At the DD-r2SCANH level, BaHfSb$_2$O$_8$ (P-3m1, #164) shows a calculated smallest direct gap of 5.682 eV.
At the CAM-B3LYP level, calcium bismuth iodide (Ca$_2$BiI) (R-3m, #166) shows a calculated smallest direct gap of 4.362 eV.
According to HSE06+D3, C10H14MgN4O8 (P-1) (+0.75% biaxial strain in the (001) plane) has a calculated smallest direct gap of 4.833 eV.
According to r2SCAN, AgAlSiTe$_4$ (I-4, #82) (uniaxial strain ∥ [001]: +2.4%) has a calculated smallest direct gap of 1.907 eV.
According to HSE06, SiC (silicon carbide) (P-3m1, #164) (remark: doubtful) has a calculated smallest direct gap of 3.718 eV. Measurements on SiC (cubic, F-43m) find a smallest direct gap of 6.0 eV (300 K).
At the PBEsol+D3(BJ) level, Ge2N2O (Imm2) (-1% biaxial strain in the (100) plane) shows a calculated smallest direct gap of 3.232 eV.
At the HSE06 level, SiO$_2$ (silicon dioxide) (Ia-3d, #230) (ε$_{biax}$ = +1.5% in the (111) plane, all other strains zero) shows a calculated smallest direct gap of 7.312 eV. Measurements on unstrained SiO2 (P42/mnm) find an optical gap of 8.75 eV (single crystal, 290 K, optical absorption threshold).
At the MN15-L level, C$_4$H$_8$N$_2$O$_4$ (C2/m, #12) shows a calculated smallest direct gap of 3.580 eV.
According to DD-r2SCANH, Pb$_2$CPNIBr (Pm, #6) has a calculated smallest direct gap of 2.989 eV.
According to GLLB-SC, Hf$_4$Te$_3$SeH$_4$I$_4$ (R3m, #160) has a calculated smallest direct gap of 2.777 eV.
According to HSE06, ZnTiF$_6$ (zinc hexafluorotitanate) (Fm-3m, #225) (at a pressure of 8 GPa) has a calculated smallest direct gap of 6.614 eV.
At the HSE06 level, Mg2AsN3 (Cmc21) (+3.38% shear strain between [100] and [001]) shows a calculated smallest direct gap of 4.250 eV, a median energy of the optical transitions of 9.703 eV, an energy relative to the unstrained cell of 3.764 meV/atom and a shear stress of 2.989 GPa.
According to WC, sodium lithium chromium oxide (NaLiCrO$_4$) (I-4, #82) has a calculated smallest direct gap of 3.159 eV.
According to PBEsol, Cd5SSeTe3 (R3m) (fixed Hg5SSeTe3 cell) (remark: doubtful: the gap is so narrow that the bands may be crossed or inverted) has a calculated smallest direct gap of 0.090 eV.
At the vdW-DF-cx level, Sn$_3$Br$_2$I$_4$ (P-3m1, #164) (at a pressure of 6 GPa) shows a calculated smallest direct gap of 1.258 eV.
At the r2SCAN+D3(BJ) level, TiP$_2$O$_6$F$_2$ (P-3, #147) shows a calculated smallest direct gap of 3.654 eV.